Simulation summary

Calculations on the (010) surface of RbHS (rubidium bisulfide) [P2_1/m] (slab thickness = 15.1 Å) with DFT-PBEsol yield a surface energy of 0.20 J/m2.
Calculations on a V_{Ba}⁰ center in Ba2Cu4Ge3Sn [P-4m2] (calculated in a cell of 30 atoms) with DFT-r2SCAN yield a mean outward shift of the defect site's first shell of neighbours of -0.067 Å and a largest shift of a host atom of 0.217 Å.
With N12, we obtain for a Gd_{Nb} center (site 2 of 2) in triclinic bismuth orthoniobate (1-in-4 replacement) (remark: doubtful) a theoretical widest gap near the Fermi level of 1.157 eV. Experiment gives BiNbO4 (P-1) an optical gap of 3.36 eV (at an unstated temperature, by diffuse reflectance, on a polycrystal).
With WC, we obtain for La substituting for Ba (next to 12 Ba) in Ba3Sr [P-6m2] (1 in 27) a density of states within about 0.4 eV of the Fermi level of 1.470 states/eV per atom.